First-principles data

With r2SCAN, we obtain for cubic RbRuO3 (space group Pm-3m) a maximum local magnetic moment of 1.21 μB, a μ_0M of 0.00 T and a magnetic energy difference ΔE = E_other − E_FM (lowest-energy other order) of -188 meV per magnetic atom. With r2SCAN, we obtain for orthorhombic MnCoB (space group Pbam) a maximum local magnetic moment of 2.98 μB, a μ_0M of 1.67 T, an abs((N_↑ − N_↓)/(N_↑ + N_↓)) at E_F of 40 % and a magnetic energy difference ΔE = E_other − E_FM (lowest-energy other order) of 49 meV per magnetic atom. Calculations on Lu2Rh2O7 (space group Fd-3m) with r2SCAN yield a maximum local magnetic moment of 0.55 μB, a μ_0M of 0.19 T, an abs((N_↑ − N_↓)/(N_↑ + N_↓)) at E_F of 100 % and a magnetic energy difference ΔE = E_other − E_FM (lowest-energy other order) of 21 meV per magnetic atom. Calculations on tetragonal Sc2Hf2Os2Cu (space group I4mm) with r2SCAN yield a maximum local magnetic moment of 0.32 μB, a μ_0M of 0.00 T, an abs((N_↑ − N_↓)/(N_↑ + N_↓)) at E_F of 0.0 % and a magnetic energy difference ΔE = E_other − E_FM (lowest-energy other order) of -1.9 meV per magnetic atom. Calculations on cubic Sr2MnFeO6 (space group Fm-3m) with r2SCAN+U yield a maximum local magnetic moment of 3.60 μB, a μ_0M of 0.78 T, an abs((N_↑ − N_↓)/(N_↑ + N_↓)) at E_F of 22 % and a magnetic energy difference ΔE = E_other − E_FM (lowest-energy other order) of 38 meV per magnetic atom. With r2SCAN, we obtain for monoclinic K5Co2S6 (space group Cm) a maximum local magnetic moment of 2.63 μB, a μ_0M of 0.00 T and a magnetic energy difference ΔE = E_other − E_FM (lowest-energy other order) of -25 meV per magnetic atom. With r2SCAN, we obtain for Pb2W5O15 (space group P4/mbm) (remark: the magnetic order is undecided) a maximum local magnetic moment of 0.04 μB, a μ_0M of 0.01 T and an abs((N_↑ − N_↓)/(N_↑ + N_↓)) at E_F of 37 %. With r2SCAN, we obtain for orthorhombic GdCrIr4 (space group Cmmm) a maximum local magnetic moment of 7.04 μB, a μ_0M of 0.40 T, an abs((N_↑ − N_↓)/(N_↑ + N_↓)) at E_F of 2 % and a magnetic energy difference ΔE = E_other − E_FM (lowest-energy other order) of -53 meV per magnetic atom. With r2SCAN, we obtain for GdBi3O6 (space group P2/c) a maximum local magnetic moment of 6.88 μB, a μ_0M of 0.00 T and a magnetic energy difference ΔE = E_other − E_FM (lowest-energy other order) of -1 meV per magnetic atom. Calculations on KNiAsO4 (space group R-3) with PBE yield a maximum local magnetic moment of 1.55 μB, a μ_0M of 0.00 T and a magnetic energy difference ΔE = E_other − E_FM (lowest-energy other order) of -17 meV per magnetic atom. As measured, it has an ordered moment of 1.8 μB (for Ni, neutron powder diffraction). Calculations on YFe2Co3 (space group P6/mmm) with r2SCAN yield a maximum local magnetic moment of 2.82 μB, a μ_0M of 1.32 T, an abs((N_↑ − N_↓)/(N_↑ + N_↓)) at E_F of 48 % and a magnetic energy difference ΔE = E_other − E_FM (lowest-energy other order) of 132 meV per magnetic atom. With r2SCAN+U, we obtain for orthorhombic MnFeSiO4 (space group Ima2) a maximum local magnetic moment of 4.25 μB, a μ_0M of 0.00 T and a magnetic energy difference ΔE = E_other − E_FM (lowest-energy other order) of -39 meV per magnetic atom. Calculations on orthorhombic NaCo2O4 (space group Pmm2) with r2SCAN+U yield a maximum local magnetic moment of 1.03 μB, a μ_0M of 0.00 T and a magnetic energy difference ΔE = E_other − E_FM (lowest-energy other order) of -23 meV per magnetic atom. Measurements on Na0.5CoO2 (alloy, Pmmn) find an ordered moment of 0.34 μB (for Co, Co1 site (larger moment), low temperature, neutron diffraction). With r2SCAN+D4, we obtain for monoclinic copper difluoride a maximum local magnetic moment of 0.74 μB, a μ_0M of 0.00 T and a magnetic energy difference ΔE = E_other − E_FM (lowest-energy other order) of -26 meV per magnetic atom. Experiment gives it an ordered moment of 0.75 μB (for Cu, at 1.9 K, by neutron diffraction, on a powder). With r2SCAN, we obtain for tetragonal FeBe3 (space group P4/mmm) a maximum local magnetic moment of 1.62 μB, a μ_0M of 0.11 T, an abs((N_↑ − N_↓)/(N_↑ + N_↓)) at E_F of 10 % and a magnetic energy difference ΔE = E_other − E_FM (lowest-energy other order) of -57.2 meV per magnetic atom. With PBE, we obtain for tetragonal CsFeO2 (space group P41212) a maximum local magnetic moment of 3.18 μB, a μ_0M of 0.00 T and a magnetic energy difference ΔE = E_other − E_FM (lowest-energy other order) of -693 meV per magnetic atom. Experiment gives CsFeO2 (Pbca) an ordered moment of 3.9 μB (for Fe, neutron powder diffraction). With r2SCAN, we obtain for hexagonal Ce2CuSi3 (space group P6/mmm) (remark: the magnetic order is undecided) a maximum local magnetic moment of 0.95 μB, a μ_0M of 0.20 T, an abs((N_↑ − N_↓)/(N_↑ + N_↓)) at E_F of 46 % and a magnetic energy difference ΔE = E_other − E_FM (lowest-energy other order) of 3 meV per magnetic atom. Calculations on tetragonal Fe2Pt (space group I4/mmm) with r2SCAN yield a maximum local magnetic moment of 3.06 μB, a μ_0M of 1.89 T, an abs((N_↑ − N_↓)/(N_↑ + N_↓)) at E_F of 73 % and a magnetic energy difference ΔE = E_other − E_FM (lowest-energy other order) of 14 meV per magnetic atom. With r2SCAN+U, we obtain for triclinic CrVO3 (space group P-1) a maximum local magnetic moment of 2.41 μB, a μ_0M of 0.00 T and a magnetic energy difference ΔE = E_other − E_FM (lowest-energy other order) of -26 meV per magnetic atom. Calculations on Sr2CaRuO6 (space group P21/c) with PBE yield a maximum local magnetic moment of 0.95 μB, a μ_0M of 0.00 T, an abs((N_↑ − N_↓)/(N_↑ + N_↓)) at E_F of 0.0 % and a magnetic energy difference ΔE = E_other − E_FM (lowest-energy other order) of -3 meV per magnetic atom. Calculations on monoclinic diiron triselenide (Fe2Se3) (space group Cc) with BEEF-vdW yield a maximum local magnetic moment of 3.10 μB, a μ_0M of 0.00 T and a magnetic energy difference ΔE = E_other − E_FM (lowest-energy other order) of -478 meV per magnetic atom. Calculations on triclinic V2F9 (space group P1) with r2SCANh yield a maximum local magnetic moment of 0.68 μB, a μ_0M of 0.08 T and a magnetic energy difference ΔE = E_other − E_FM (lowest-energy other order) of 0.0 meV per magnetic atom. Calculations on monoclinic K2BaFeS4 (space group C2) with r2SCAN yield a maximum local magnetic moment of 3.10 μB, a μ_0M of 0.00 T and a magnetic energy difference ΔE = E_other − E_FM (lowest-energy other order) of -2 meV per magnetic atom. With r2SCAN+U, we obtain for monoclinic Ni9O10 (space group P2/m) (remark: the magnetic order is undecided) a maximum local magnetic moment of 1.69 μB, a μ_0M of 0.13 T and a magnetic energy difference ΔE = E_other − E_FM (lowest-energy other order) of -48 meV per magnetic atom. With r2SCAN, we obtain for Hf2FeSi2 (space group P4/mbm) a maximum local magnetic moment of 2.33 μB, a μ_0M of 0.00 T, an abs((N_↑ − N_↓)/(N_↑ + N_↓)) at E_F of 0.0 % and a magnetic energy difference ΔE = E_other − E_FM (lowest-energy other order) of -45 meV per magnetic atom. Calculations on rhombohedral KVBr3 (space group R-3c) with r2SCAN+U+rVV10 yield a maximum local magnetic moment of 2.59 μB, a μ_0M of 0.00 T and a magnetic energy difference ΔE = E_other − E_FM (lowest-energy other order) of -15 meV per magnetic atom. Calculations on trigonal Cr2Si2O7 (space group P-31m) with r2SCAN+U yield a maximum local magnetic moment of 2.39 μB, a μ_0M of 0.00 T and a magnetic energy difference ΔE = E_other − E_FM (lowest-energy other order) of -130 meV per magnetic atom. Calculations on cubic URu3C (space group Pm-3m) with r2SCAN+rVV10 yield a maximum local magnetic moment of 1.72 μB, a μ_0M of 0.19 T, an abs((N_↑ − N_↓)/(N_↑ + N_↓)) at E_F of 40 % and a magnetic energy difference ΔE = E_other − E_FM (lowest-energy other order) of 96.4 meV per magnetic atom. Calculations on monoclinic Ca2MnOsO6 (space group P21/c) with PBE yield a maximum local magnetic moment of 2.75 μB, a μ_0M of 0.10 T and an abs((N_↑ − N_↓)/(N_↑ + N_↓)) at E_F of 99 %. Calculations on monoclinic LiMn2F6 (space group P21/c) with r2SCAN yield a maximum local magnetic moment of 3.76 μB, a μ_0M of 1.02 T, an abs((N_↑ − N_↓)/(N_↑ + N_↓)) at E_F of 100 % and a magnetic energy difference ΔE = E_other − E_FM (lowest-energy other order) of 5 meV per magnetic atom. With r2SCAN, we obtain for hexagonal PmCuGe (space group P-6m2) (remark: 4f moments left out) a maximum local magnetic moment of 0.06 μB, a μ_0M of 0.04 T and an abs((N_↑ − N_↓)/(N_↑ + N_↓)) at E_F of 25 %. With r2SCAN, we obtain for tetragonal Co2Ni5Si (space group I4/mmm) (remark: the magnetic order is undecided) a maximum local magnetic moment of 2.01 μB, a μ_0M of 0.80 T, an abs((N_↑ − N_↓)/(N_↑ + N_↓)) at E_F of 44 % and a magnetic energy difference ΔE = E_other − E_FM (lowest-energy other order) of 2 meV per magnetic atom.